{"formula": "cubic perovskite cesium calcium chloride", "sg": "Pm-3m, #221", "case": "+3% (110) biaxial strain, out-of-plane dimension fixed", "xc": "LDA", "remark": "without LO-TO splitting", "highest phonon wavenumber at q = 0 (without LO–TO splitting) [cm^-1]": 273}
{"formula": "AuInAl", "sg": "F-43m, #216", "xc": "PBE", "remark": "without LO-TO splitting", "highest phonon wavenumber at q = 0 (without LO–TO splitting) [cm^-1]": 179}
{"formula": "TlGeI3", "sg": "R3m, #160", "xc": "PET-OMat-S (machine-learned potential)", "remark": "without LO-TO splitting", "highest phonon wavenumber at q = 0 (without LO–TO splitting) [cm^-1]": 146}
{"formula": "B3 aluminum antimonide", "experimental value": "highest zone-centre phonon = 319 cm⁻¹ (infrared reststrahlen reflectivity)", "xc": "PBE", "remark": "without LO-TO splitting", "highest phonon wavenumber at q = 0 (without LO–TO splitting) [cm^-1]": 305}
{"formula": "Ga", "sg": "Cmce", "case": "+1% uniaxial strain along [010]", "experimental value": "unstrained Ga (Cmce): highest zone-centre phonon = 246 cm⁻¹ (Raman scattering)", "xc": "PBEsol", "remark": "without LO-TO splitting", "highest phonon wavenumber at q = 0 (without LO–TO splitting) [cm^-1]": 238}
{"formula": "YScN2", "sg": "P4/mmm, #123", "xc": "LDA", "remark": "without LO-TO splitting", "highest phonon wavenumber at q = 0 (without LO–TO splitting) [cm^-1]": 542}
{"formula": "KInF4 (potassium tetrafluoroindate)", "sg": "I-4m2, #119", "xc": "PET-MAD-S 1.6 (machine-learned potential)", "remark": "without LO-TO splitting", "highest phonon wavenumber at q = 0 (without LO–TO splitting) [cm^-1]": 537}
{"formula": "NbW", "sg": "Cmmm, #65", "case": "pressure: 6 GPa", "xc": "PET-OMat-S (machine-learned potential)", "remark": "without LO-TO splitting", "highest phonon wavenumber at q = 0 (without LO–TO splitting) [cm^-1]": 233}